Calculated properties

MgZn3O4 (space group P3m1), (11-20) surface, 8.2 Å film | PBE | electron affinity 4.22 eV
Sc4Pd3PtSb4 (space group P-43m) | PBEsol | bulk modulus 114 GPa
wurtzite GaP (space group P63mc), (11-20) surface, 3.9 Å film | GLLB-SC | computed band gap 3.47 eV [experiment: GaP (P63mc): band gap = 2.19 eV (nanostructure, film, 10 K, photoluminescence excitation)]
(001) ordered Hf0.5Ti0.5O2 surface (space group C2/m), 19.6 Å film | r2SCAN | computed smallest direct gap 3.653 eV